1. MgZnO2 [R3m], (11-20) surface, 4.9 Å film: WC calculated minimum direct band gap 2.166 eV [measured: MgZnO2 (alloy, P63mc): band gap 4.5 eV (film)]
2. Ti3SiO8 [Immm]: vdW-DF2 (remark: doubtful: it includes the strain energy of another functional's geometry) formation energy -3.1 eV per atom
3. Hf2ZrSnS8 [C2/m]: PET-MAD-S 1.6 (machine-learned potential) K0 45 GPa
4. ordered Ga0.75Al0.25N [P3m1], (11-20) surface, 4.8 Å film: WC electron affinity (EA) 4.2 eV
5. IrTe2 (iridium ditelluride) [C2/m], (010) surface, 6.0 Å film: MACE-MPA-0 (machine-learned potential) surface energy 0.8 J/m²
6. ordered ZrS0.5Se1.5 [Cm]: r²SCAN+D3(BJ) average interlayer spacing 6.109 Å
7. Ge2BiSb3Te4Se4 [Cm]: PBEsol ρ_calc 6.306 g/cm^3, average distance from each atom to its closest neighbor 2.721 Å, a 12.98 Å, b lattice parameter 5.826 Å, c lattice constant 11.89 Å, conventional-cell β 115.1 °
8. LiFeP [P4/nmm], (100) surface, 9.1 Å film: rSCAN (remark: doubtful: it includes the strain energy of another functional's geometry) surface energy 1.7 J/m²